Calculated properties

hexagonal Pt$_{6}$GeSi$_{2}$ [No. 189] | GGA-PBE | density of states within about 0.2 eV of the Fermi level: 0.223 states/eV per atom
PbCl2 [P42/mnm] | GGA-PBE | static permittivity: 21 [measured: PbCl2 (C23, Pnma): static permittivity = 33.5 (at 5 MHz)]
trigonal ordered Cd$_{0.5}$Zn$_{0.5}$O [No. 156] | GGA-PBE | energy of formation: -1.2 eV per atom
monoclinic ordered Hf$_{0.25}$Zr$_{0.75}$O$_{2}$ [No. 6], -2.4% isotropic strain within the (001) plane | GGA-PBEsol (remark: doubtful) | mean electron mass: 3.19 electron masses
trigonal ZnSiCl$_{6}$ [No. 143] | PET-MAD-S 1.6 (machine-learned potential) | energy of formation: -1.1 eV per atom
Zr3GeO8 [C2/m] | GGA-PBE | static permittivity: 61
Hf2NbTi2C5 [Imm2], +2% biaxial strain in the (001) plane | GGA-PBE | density of states within about 0.2 eV of the Fermi level: 0.228 states/eV per atom
hexagonal PdFe [No. 187] | SevenNet-0 (machine-learned potential) | energy of formation: -0.1 eV per atom
hexagonal TaMoNi$_{6}$ [No. 187], at 2.5 GPa | LAK | density of states within about 0.2 eV of the Fermi level: 0.621 states/eV per atom
tetragonal Fe$_{3}$Co$_{2}$Ni [No. 123] | GGA-PBE | net moment: 2.1 μB per atom
monoclinic ZrPdTe$_{2}$S$_{2}$ [No. 10] | r2SCAN meta-GGA | volume: 24 Å³ per atom
LaSn2TaO6 [C2/m] | MACE-MPA-0 (machine-learned potential) | energy of formation: -2.5 eV per atom
cuprite-type Ag$_{2}$O | GGA-PBE | lattice constant a: 4.810 Å | density: 6.914 g/cm³ | mean distance to the nearest neighbour: 2.083 Å | shortest distance from O to its first shell of neighbours: 2.083 Å | longest distance from O to its first shell of neighbours: 2.083 Å [measured: a = 4.72 Å (cubic, 298 K), density = 7.143 g/cm³ (cubic, 289.8 K)]
rhombohedral AuCrO$_{2}$ [No. 166], keeping the AgCrO$_{2}$ lattice | GGA-PBEsol | net moment: 0.8 μB per atom
monoclinic Sn$_{2}$OF$_{2}$ [No. 12], -1.5% strain applied along the [001] axis | rev-vdW-DF2 | lattice constant a: 9.294 Å | lattice constant b: 7.928 Å | lattice constant c: 5.102 Å | density: 5.198 g/cm³ | mean distance to the nearest neighbour: 2.134 Å | shortest distance from O to its first shell of neighbours: 2.077 Å [measured: Sn2OF2 (C2/m): a = 9.296, b = 8.076, c = 5.074 Å (diffraction structure determination, on the paper's own axes); unstrained Sn2OF2 (C2/m): density = 5.11 g/cm³ (single crystal, measured density)]
InGaZnO4 [R3m], +3% uniaxial strain along [0001] | GGA-PBEsol | volume: 12 Å³ per atom
monoclinic Ta$_{5}$NbN$_{6}$ [No. 8], uniaxial [010] strain of -3%, laterally clamped | GGA-PBE | mean distance to the nearest neighbour: 2.080 Å | shortest distance from N to its first shell of neighbours: 2.047 Å | longest distance from N to its first shell of neighbours: 2.158 Å
cubic Laves phase YAl$_{2}$, -1% isotropic strain within the (001) plane | GGA-PBE | density: 3.951 g/cm³ | mean distance to the nearest neighbour: 2.916 Å | shortest distance from Al to its first shell of neighbours: 2.756 Å | longest distance from Al to its first shell of neighbours: 2.775 Å | strain normal to the (001) plane: 0.400 % [measured: unstrained YAl2 (Fd-3m): density = 3.933 g/cm³ (X-ray density)]
orthorhombic HfWO$_{5}$ [No. 31] | GGA-PBEsol | density: 7.430 g/cm³ | mean distance to the nearest neighbour: 1.893 Å | lattice constant a: 3.834 Å | lattice constant b: 3.903 Å | lattice constant c: 13.21 Å | mean distance from the Hf site to its 5 nearest neighbours: 2.029 Å
hexagonal NaLi$_{2}$CuS$_{2}$ [No. 187] | GGA-PBE | mean electron mass: 0.13 electron masses
tetragonal ordered Cs$_{0.5}$Na$_{0.5}$F [No. 123] | PET-MAD-S 1.6 (machine-learned potential) | bulk modulus: 32 GPa
CrNbO4 [Cmmm], +2.25% uniaxial strain along [010] | HSE06 hybrid DFT | net moment: 0.5 μB per atom
ZnCdSSe [Pm], +2% uniaxial strain along [010], other dimensions held | r2SCAN meta-GGA | calculated smallest direct gap: 1.396 eV [measured: Cd0.5Zn0.5S0.5Se0.5 (wurtzite, P63mc): band gap = 2.45 eV (film, 300 K, optical transmission)]
Ba2RuNbO6 [P4/mmm], +3% uniaxial strain along [110], other dimensions held | r2SCAN meta-GGA | mean distance to the nearest neighbour: 2.179 Å | shortest distance from O to its first shell of neighbours: 1.954 Å | longest distance from O to its first shell of neighbours: 2.082 Å
HfZr2TiO8 [Amm2] | HSE06 hybrid DFT | calculated band gap: 4.3 eV
trigonal ordered Ga$_{0.5}$Al$_{0.5}$N [No. 156], -1.5% isotropic strain within the (0001) plane | GGA-PBEsol | energy relative to the unstrained cell: 7.193 meV/atom | mean in-plane stress, positive in tension: -7.056 GPa
HfSSe, sheet, +1.6% uniaxial strain along a shortest lattice vector, other dimensions held | HSE06 hybrid DFT | ionization potential: 6.3 eV
orthorhombic CoNiCu$_{2}$ [No. 44], uniaxial [001] strain of +3%, laterally clamped | GGA-PBEsol | net moment: 0.5 μB per atom
PbSe, 2D slab | PET-OMAD-S (machine-learned potential) | mean in-plane Young's modulus of the sheet: 16.51 N/m
orthorhombic ZrHf$_{2}$TiSi$_{4}$ [No. 25] | GGA-PBEsol | volume: 17 Å³ per atom
tetragonal Cs$_{2}$MgH$_{2}$F$_{2}$ [No. 139], -3% strain applied along the [001] axis | HSE06@PBE | calculated band gap: 5.1 eV
trigonal Ga$_{3}$P$_{2}$Sb [No. 156] | PET-OMat-S (machine-learned potential) | energy of formation: -0.3 eV per atom